Simulation summary

Zr3Al in Pm-3m by MACE-MPA-0 (machine-learned potential) => average volume per atom 21 A^3/atom [measured: volume 21.18 Å³/atom (diffraction)]
La$_2$O$_2$Sc in I4/mmm by DFT (PBEsol) (remark: doubtful: a missing or small moment may come from starting with too little spin, or none) => average volume per atom 26 A^3/atom
beta-F$_2$Pb by PW91 => mean electronic dielectric constant ε$_∞$ 3.223, orientationally averaged refractive index in the long-wavelength limit 1.795, Δn (n$_e$ − n$_o$) 0.000 [measured: electronic permittivity 2.9 (fluorite, approximate value), refractive index 1.73 (cubic, at 2000 nm)]
AgAl$_3$Cu$_2$ in Fmm2 by r2SCAN meta-GGA => unit-cell parameter a 4.726 Å, unit cell dimension b 8.898 Å, unit-cell parameter c 8.411 Å, calculated density 5.933 g cm⁻³, avg. NN distance r$_{NN}$ 2.503 Å, shortest bond length from Cu to its first coordination sphere 2.363 Å
CoCrO$_4$ in Pnma by DFT (PBEsol) => maximum distance from Cr to its first-shell neighbors 1.730 Å
Co2FeAl in Fm-3m, +1.5% uniaxial strain along [001] by PBE+rVV10L => calculated band gap 0.0 eV
O$_5$Rb$_2$Sn$_2$ in P4/mmm by optB88-vdW => C33 88.89 GPa, C44 31.06 GPa, VRH Poisson's ratio 0.314, polycrystalline longitudinal sound velocity 4.662 km/s, transverse elastic wave velocity in the polycrystal 2.430 km/s, Θ$_D$ (elastic) 314.1 K
AgCa$_2$Co in P4/mmm, (001) in-plane biaxial strain of -2% by DFT (PBEsol) => out-of-plane strain normal to (001) 2.234 %
MoSeTe in R3m by PBE+D3(BJ) => calculated band gap 0.6 eV
HfSe$_2$Te$_2$Zr, two-dimensional crystal, +0.8% in-plane biaxial strain by r2SCAN meta-GGA (remark: doubtful: so small a gap may close between the k-points) => calculated band gap 0.1 eV
Al$_2$TaTi in Cmmm by MS2 => density of states N(E) averaged over approximately E$_F$ ± 0.2 eV 0.576 states/eV per atom, mean Fermi velocity ⟨v$_F$⟩ 4.685 10⁵ m/s
B$_4$VZr$_3$ in Pm by PET-OMat-S (machine-learned potential) => average volume per atom 12 A^3/atom
Co$_2$Si$_2$Zr in I4/mmm by DFT (PBE) => calculated density 6.507 g cm⁻³, avg. NN distance r$_{NN}$ 2.374 Å, unit-cell parameter a 3.742 Å, unit-cell parameter c 9.668 Å, average Zr-site bond length (16 nearest neighbors) 2.977 Å
CoPdPt in P3m1 by MACE-MPA-0 (machine-learned potential) => Hill shear modulus 79.63 GPa, E$_{VRH}$ 211.8 GPa, C11 336.4 GPa, C12 159.6 GPa, C13 131.8 GPa, C33 347.9 GPa
CuI, two-dimensional crystal, uniaxial ΔL/L$_0$ = +3% along the in-plane direction orthogonal to a shortest lattice vector by PET-OMat-S (machine-learned potential) => strain energy 3.447 meV/atom, uniaxial stress (tension positive) 0.837 N/m
Ruddlesden–Popper Ba$_3$O$_7$Sn$_2$ by MACE-MPA-0+D3(BJ) (machine-learned potential) => average volume per atom 16 A^3/atom
c-HfO$_2$ by DFT (PBEsol) (remark: doubtful: it includes the strain energy of another functional's geometry) => energy relative to the Pca21 phase 52.06 meV/atom
fluorite CdF2 in Fm-3m by GW (G₀W₀@PBE) => calculated minimum vertical band gap 6.132 eV [measured: smallest direct gap 8.4 eV]
CsCl-type CuTi, relaxed from P4/mmm by DFT (PBE) => degree of spin polarisation around E$_F$ -9.37 %, max. atomic spin moment m$_s$ 0.815 Bohr magnetons
fcc Ag by PBEsol+SOC (remark: doubtful) => density of states N(E) averaged over approximately E$_F$ ± 0.2 eV 0.282 states/eV per atom
AuLiO$_2$ in C2/c by LAK (remark: doubtful) => hole effective mass m$_h$* harmonically averaged over directions 1.714 m₀
CrMnP$_2$ in P$\bar{3}$m1 by PET-OMat-S (machine-learned potential) => formation energy -0.5 eV atom⁻¹
Cl$_2$Co$_2$S$_5$Sr$_3$ in I4/mmm by rev-vdW-DF2 => formation energy -1.5 eV atom⁻¹
Br$_2$V in P$\bar{3}$m1 by r2SCANh (remark: not the ground state) => max. atomic spin moment m$_s$ 2.686 Bohr magnetons